Simulation summary

| formula | space group | system | measured | theory | remark | result |
|---|---|---|---|---|---|---|
| Co₆BaAs₂ | #123 | (001)-plane biaxial strain: +2.4% | - | HSE06 | - | calculated band gap Eg 0.00 eV |
| Co₂NbV₃ | #123 | - | - | PBEsol | - | lowest zone-centre optic mode frequency (negative when imaginary) 98.07 cm-1 |
| PdTlCsSe₂ | #44 | - | - | MACE-MPA-0 (machine-learned potential) | - | cell volume per atom 32.4 Å3/atom |
| 2H-tungsten diselenide | #194 | strained +3.38% in shear between [1-100] and [11-20] | unstrained WSe2 (P63/mmc): refractive index 4.5 (at 589 nm, only one index listed) | mTASK | - | onset energy of strong light absorption (abs. coeff. 10/μm) 1.830 eV; 589 nm reflectivity 32.99 %; index of refraction at 589 nm 3.632; extinction coefficient κ (λ = 589 nm) 0.474; index of refraction at 193 nm 2.437; extinction coefficient κ (λ = 193 nm) 2.290 |
| GaV₂ | #63 | - | - | LDA | doubtful: the cells may differ in a second way, such as a distortion that only some of them made, so their differences needn't come from the stated change | formation energy per atom -0.22 eV/atom |
| Zr₅Te₄ | #87 | (001)-plane biaxial strain: -0.8% | unstrained Zr5Te4 (I4/m): volume 24.74 Å³/atom (293 K, diffraction) | SevenNet-0 (machine-learned potential) | - | cell volume per atom 25.4 Å3/atom |
| Cd₂ZnRh₄Fe | #123 | - | - | rVV10 | not the ground state | lowest zone-centre optic mode frequency (negative when imaginary) 44.87 cm-1 |
| RuIr₃O₈ | #148 | - | - | MS0 | doubtful: it includes the strain energy of another functional's geometry | formation energy per atom -0.78 eV/atom |